Calculations on Ge2Si in P3m1 with PBEsol yield a formation energy of 0.0 eV/atom. With r²SCAN, we obtain for wurtzite zinc oxide in P6₃mc (shear strain of +2.25% between the [0001] and [11̄00] directions) a calculated band gap of 1.2 eV. In experiments on unstrained ZnO (P63mc), the band gap is 3.4 eV (0 K). Calculations on ZnIn₂SnO₆ in R3 ([0001] axis strained uniaxially by -2.4%) with PBEsol+D3 yield a calculated band gap of 1.0 eV. With TASK, we obtain for Cs₂RbBi₃Te₂SSe₃ in P1 a mean electron effective mass of 0.25 m_e. Calculations on titanium carbide in P6/mmm with r²SCAN yield a volume of 11 Å³/atom. Measurements on TiC (Fm-3m) find a volume of 10.13 Å³/atom (diffraction). Calculations on CdMg₄SSe₄ in Imm2 with PBEsol yield a shear modulus (Hill average) of 15.48 GPa, a Young's modulus (Hill average) of 42.11 GPa, a Poisson's ratio (Hill average) of 0.360, a longitudinal speed of sound in a polycrystal of 4.439 km/s and a transverse speed of sound in a polycrystal of 2.076 km/s. With M06-SX, we obtain for CaTiF6 in Fm-3m a calculated band gap of 7.9 eV. Calculations on Cd₂Hg₂ZnSe₅ in Cm with r²SCAN yield a shortest distance from Cd to its first shell of neighbours of 2.645 Å and a longest distance from Cd to its first shell of neighbours of 2.661 Å. Calculations on ZrTiCo₂Cu₂In₂ in P4̄m2 ((110)-plane biaxial strain: -1.6%) with r²SCAN yield a volume of 15 Å³/atom. With PBEsol, we obtain for MgCrCl6 in R-3 (remark: without LO-TO splitting) a highest zone-center phonon frequency of 321 cm-1. Calculations on PbLaZnNbO6 in R3 with HSE06 yield a lowest optical phonon at the zone centre (negative if imaginary) of 83.01 cm⁻¹. With PBEsol, we obtain for MoVB₄ in P6/mmm a lowest optical phonon at the zone centre (negative if imaginary) of 105.5 cm⁻¹, a resistivity from phonons at 300 K (in the basal plane) of 24.28 μΩ cm, a resistivity from phonons at 300 K (along c) of 20.21 μΩ cm, an electron-phonon coupling constant λ of 0.977 and an electrons' mean free path at 300 K of 3.284 nm. Calculations on B₅N₂P₂As in Imm2 with PBEsol (remark: doubtful) yield a static dielectric constant of 12. Calculations on InGa₂N₃ in I4̄m2 ([001] axis strained uniaxially by -1.5%) with GFN1-xTB (tight binding) yield an energy relative to the unstrained cell of 0.786 meV/atom and a uniaxial stress, positive in tension of -1.199 GPa. With r²SCAN, we obtain for Ca₄SeTe₃ in Cmmm (remark: doubtful) a mean electron effective mass of 0.37 m_e. With r2SCAN+D3(BJ)-ATM+SOC, we obtain for Hf₃ZrCN₃ in P4/mmm a formation energy of -1.8 eV/atom. Calculations on Pb₃SnSeTe₃ in P4/mmm ((001)-plane biaxial strain: +1%) with HISS+SOC yield a volume of 33 Å³/atom. Calculations on Ti₄Ni₄In₂SbAs in I4̄ with HSE06 yield a density of 7.203 g/cm³, a mean distance to the nearest neighbour of 2.465 Å, a lattice constant a of 5.812 Å, a lattice constant c of 11.64 Å and a mean distance from the As site to its 4 nearest neighbours of 2.405 Å. Calculations on Mg₂WO₅ in Cmcm with SevenNet-0 (machine-learned potential) yield a shear modulus (Hill average) of 52.50 GPa, a Young's modulus (Hill average) of 137.0 GPa, a Poisson's ratio (Hill average) of 0.305, a longitudinal speed of sound in a polycrystal of 6.020 km/s, a transverse speed of sound in a polycrystal of 3.191 km/s and an elastic Debye temperature of 456.6 K. With HISS, we obtain for vanadium trialuminide in Pm3̄m (under an applied pressure of 12 GPa) (remark: without LO-TO splitting) a highest zone-center phonon frequency of 437 cm-1. With HISS, we obtain for alpha-Ta2C in P-3m1 a lowest optical phonon at the zone centre (negative if imaginary) of 137.1 cm⁻¹. Calculations on In₂GaAlAs₃P in Cm ((001)-plane biaxial strain: -1%) with PBEsol yield an energy relative to the unstrained cell of 1.762 meV/atom and a mean in-plane stress, positive in tension of -1.156 GPa. Calculations on NiAgIn in F-43m with MS2 yield a volume of 18 Å³/atom. With PET-OMAD-S (machine-learned potential), we obtain for Ti₃Ta₂NbW₃Al₃ in Cmm2 a transverse speed of sound in a polycrystal of 2.631 km/s and an elastic Debye temperature of 346.3 K. Calculations on LuInC₃N₆ in R3c with rev-vdW-DF2 yield a formation energy of -0.4 eV/atom. With HSE06, we obtain for CdZn₄S₂Se₃ in R3m a calculated band gap of 2.4 eV. With PBEsol+SOC, we obtain for LaNi2P2 in I4/mmm (at 5 GPa) a density of states within about 0.2 eV of the Fermi level of 0.370 states/eV per atom. Calculations on CaMnBr₅Cl in P1 with LDA yield a largest spin moment on one atom of 2.986 μB. Calculations on NaC₂O₂ in C2/m with HSE06 yield a calculated smallest direct gap of 3.813 eV. With BEEF-vdW, we obtain for Rb2NiO2 in I4/mmm a volume of 24 Å³/atom. In the lab, it shows a volume of 22.82 Å³/atom (diffraction). With LDA, we obtain for Co₄Rh in I4/m a density of states within about 0.2 eV of the Fermi level of 1.538 states/eV per atom, a spin polarisation near the Fermi level of -37.49 % and a largest spin moment on one atom of 1.665 μB. Calculations on Au₅Ge in C2/m with BEEF-vdW (remark: doubtful: it relaxed to a cell whose proportions differ from the given one's by over 8%) yield a density of states within about 0.2 eV of the Fermi level of 0.332 states/eV per atom.